## Mg3Al2O6 (space group R3m), at 12 GPa
SevenNet-l3i5 (machine-learned potential) results
average volume per atom: 10 Å³/atom

## TaNbP2 (space group Pmm2)
PBE results
average volume per atom: 16 Å³/atom

## PbSi7C4Ge4 (space group No. 156), under 5 GPa
GFN1-xTB (tight binding) results
average volume per atom: 16 Å³/atom

## rock-salt MgO
r2SCAN results
average volume per atom: 9 Å³/atom
experiment: volume = 9.34 Å³/atom (296 K, diffraction)